AlB2-type ZrB2 (P6/mmm) / LAK / lattice constant a 3.184 Å / cell parameter along the c axis 3.576 Å; vs observed: a = 3.17 Å (AlB2 type)
spinel MnCr2S4 (Fd-3m) / HSEsol / lattice constant a 10.053 Å; vs observed: a = 10.07 Å (spinel)
karrooite (MgTi2O5) (Cmcm) / vdW-DF-cx / lattice constant a 3.732 Å / lattice parameter b 9.732 Å / cell parameter along the c axis 10.023 Å; vs observed: a = 3.745, b = 9.728, c = 9.99 Å (diffraction, on the paper's own axes)
CePt (Cmcm) / rev-vdW-DF2 / lattice constant a 3.831 Å / lattice parameter b 11.039 Å / cell parameter along the c axis 4.393 Å; vs observed: a = 3.884, b = 10.845, c = 4.516 Å (diffraction, on the paper's own axes)
almandine (Al₂Fe₃O₁₂Si₃) / PBE+D3 (remark: D3 may have made this false) / lattice constant a 11.542 Å; vs observed: a = 11.526 Å (almandine)
half-Heusler NiSnZr / DFT (r2SCAN) / lattice constant a 6.115 Å; vs observed: a = 6.113 Å (diffraction)
AsYb (Fm3̄m) / B3LYP / lattice constant a 5.961 Å; vs observed: a = 5.698 Å (NaCl type)
As₂Na₂OTi₂ (I4/mmm) / r2SCAN+D4 / lattice constant a 4.057 Å / cell parameter along the c axis 15.148 Å; vs observed: a = 4.079, c = 15.316 Å (anti-K2NiF4 type, 280 K, powder neutron diffraction)
cubic double perovskite Ba₂O₆WZn / optB86b-vdW / lattice constant a 8.129 Å; vs observed: a = 8.116 Å
CdCsInTe₃ (C2/c) / HSEsol / lattice constant a 12.551 Å / lattice parameter b 12.551 Å / cell parameter along the c axis 24.326 Å / ∠(a, c) 97.39 °
Li₂SO₄·H₂O (P2₁) / rev-vdW-DF2 / lattice constant a 5.476 Å / lattice parameter b 4.832 Å / cell parameter along the c axis 8.171 Å / ∠(a, c) 107.06 °; vs observed: a = 5.448, b = 4.834, c = 8.141 Å (single crystal, 90 K, single-crystal X-ray diffraction, on the paper's own axes)
O₈Te₃Zr (Ia3̄) / HSE06+D3 / lattice constant a 11.163 Å; vs observed: a = 11.308 Å (293 K, diffraction)
La₂O₆S (C2/c) / DFT (PBEsol) / lattice constant a 14.319 Å / lattice parameter b 4.257 Å / cell parameter along the c axis 8.323 Å / ∠(a, c) 107.01 °; vs observed: a = 14.362, b = 4.288, c = 8.391 Å (single crystal, single-crystal diffraction, on the paper's own axes)
CdCu₂S₄Si (Pmn2₁) / BEEF-vdW / lattice constant a 7.713 Å / lattice parameter b 6.553 Å / cell parameter along the c axis 6.338 Å; vs observed: a = 7.6, b = 6.48, c = 6.25 Å (diffraction, on the paper's own axes)
defect chalcopyrite ZnGa2Se4 (I-4) / PBE+D3 / lattice constant a 5.519 Å / cell parameter along the c axis 10.897 Å; vs observed: a = 5.496, c = 10.99 Å (defect chalcopyrite, 298 K, structure assignment uncertain)
Pb₂Pd (I4/mcm) / SCAN / lattice constant a 6.888 Å / cell parameter along the c axis 5.904 Å; vs observed: a = 6.859, c = 5.838 Å
OS₆Sn₂Sr₂Zn (P4̄2₁m) / BEEF-vdW / lattice constant a 9.826 Å / cell parameter along the c axis 6.464 Å; vs observed: a = 9.664, c = 6.33 Å (tetragonal)
PS₄Tl₃ (Pnma) / PBE0 / lattice constant a 9.029 Å / lattice parameter b 11.122 Å / cell parameter along the c axis 9.196 Å; vs observed: a = 8.733, b = 10.849, c = 8.959 Å (diffraction, on the paper's own axes)
beta-Mg₂Si / r2SCAN+rVV10 / lattice constant a 6.327 Å; vs observed: a = 6.338 Å (antifluorite, 298 K)
rock salt LaSb (Fm3̄m) / revPBE / lattice constant a 6.594 Å; vs observed: a = 6.499 Å (NaCl type, single crystal, 298 K)
olivine Cd₂GeO₄ / DFT (PBE) / lattice constant a 11.382 Å / lattice parameter b 6.675 Å / cell parameter along the c axis 5.277 Å; vs observed: a = 11.12, b = 6.57, c = 5.19 Å (diffraction, on the paper's own axes)
In₃Lu₅ (P6₃/mcm) / SCAN / lattice constant a 8.758 Å / cell parameter along the c axis 6.306 Å
double perovskite Ba2MgWO6 (Fm-3m) / BLYP / lattice constant a 8.267 Å; vs observed: a = 8.112 Å (single crystal, 300 K, single-crystal X-ray diffraction)
Mo (Im-3m) / DFT (PBE) / lattice constant a 3.161 Å; vs observed: a = 3.14 Å (bcc, 293 K)